cubic perovskite AgF3Mg [Pm-3m] by GGA-PBE => computed band gap 2.08 eV
O4SiTi [Cmmm] by PBE0 => computed band gap 3.36 eV
Co3FeNi3Pd [P4mm] by AM05 => computed band gap 0.00 eV
NbS2 [Pa-3], at a pressure of 8 GPa by PBE+D3(BJ) => computed band gap 0.00 eV [experiment: NbS2 (2H, P63/mmc) at ambient pressure: band gap 0 eV (a metal, no gap)]
Sb2SeSn2Te4 [Cm] by GGA-PBE (remark: doubtful: so small a gap may close between the k-points) => computed band gap 0.06 eV
h-O3W [P6/mmm], uniaxial [1-100] strain of +3% by HSE06@PBE => computed band gap 2.17 eV [experiment: O3W (P6/mmm): band gap 2.81 eV (nanostructure, UV-vis diffuse reflectance)]
ordered InTe0.5Se0.5 [R3m] by PBE+D3(BJ) (remark: doubtful: the gap is so narrow that the bands may be crossed or inverted) => computed band gap 0.07 eV
NTi [P6_3/mmc], fixed MoN cell by SCAN => computed band gap 0.00 eV [experiment: unstrained NTi (phase not stated): band gap 0 eV (metallic, no gap)]
ordered Ga0.5Al0.5N [Ima2] by PBE+D3(BJ) => computed band gap 2.69 eV
GaHO2, nanosheet by HSEsol => computed band gap 4.18 eV
Mg2GeSiO6 [R3] by GW (G₀W₀@PBE) => computed band gap 7.38 eV
SnSe2 [I-42d] by HSE => computed band gap 2.20 eV [experiment: SnSe2 (trigonal, P-3m1): band gap 0.97 eV]
ordered Cd0.25Zn0.75S0.75Se0.25 [Cm], +0.8% biaxial strain parallel to (001) by DFT-LDA => computed band gap 1.20 eV
ordered Sn0.5Si0.5O2 [Cmmm], fixed GeSiO4 cell by GGA-PBEsol => computed band gap 3.91 eV
O2SnZn [P4mm] by revTPSS => computed band gap 0.66 eV
O6Pb2SnTi [P4/mmm] by PBE0 => computed band gap 3.75 eV
2H-WSe2 [P63/mmc] by HSE => computed band gap 1.44 eV [experiment: band gap 1.2 eV (2H, bulk, indirect)]
zincblende Si0.5Ge0.5 by PBE+SOC => computed band gap 0.56 eV [experiment: Si0.5Ge0.5 (alloy, amorphous): optical gap 1.45 eV (film, hydrogenated a-Si,Ge:H, about 50 at.% Ge, glow discharge, Tauc plot)]
O2Si [P6_222], -3% biaxial strain parallel to (10-10) by GGA-PBEsol => computed band gap 5.55 eV [experiment: unstrained O2Si (quartz, P3121): band gap 9.0 eV (approximate)]
ordered Ba0.5Sr0.5Hf0.5Zr0.5O3 [R-3m] by HSE06@PBE => computed band gap 5.28 eV
AlAsO4 [P3221] by HSE => computed band gap 5.67 eV
ordered Ge0.125Si0.875 [Amm2] by PBE0 => computed band gap 1.80 eV
ordered ZnS0.2Se0.6Te0.2 [Imm2] by DFT-LDA => computed band gap 0.75 eV
alpha-CsReO4 [I41/amd] by GGA-PBEsol => computed band gap 4.16 eV
AlIn2O6Sc [R3] by HSE => computed band gap 3.96 eV
ordered K0.4Na0.6Br [I4/mmm] by GGA-PBEsol => computed band gap 3.99 eV
PbSi7C8 [P3m1] by DFT-LDA (remark: doubtful: the gap is so narrow that the bands may be crossed or inverted) => computed band gap 0.05 eV
ordered Sn0.3Si0.7 [R3m], -0.8% biaxial strain parallel to (0001) by HSEsol => computed band gap 0.57 eV
Li2Te4Zn3 [P-43m] by PBE0@PBE => computed band gap 2.99 eV
cubic GeTe [Fm-3m] by GW (G₀W₀@PBEsol) => computed band gap 0.15 eV [experiment: GeTe (amorphous): optical gap 0.7 eV (298 K, Tauc extrapolation, optical absorption)]
BiGeSb3Te7 [P3m1], -1.5% biaxial strain parallel to (11-20) by HSE06@PBE (remark: doubtful: the step to a band edge, which was taken from another method's bands, may not hold here) => computed band gap 0.18 eV
In2AsSb [C222], -1.5% uniaxial strain along [100] by DFT-LDA => computed band gap 0.00 eV [experiment: InAs0.50Sb0.50 (alloy, zinc blende, F-43m): band gap 0.11 eV (film, 5 K, magneto-infrared transmission)]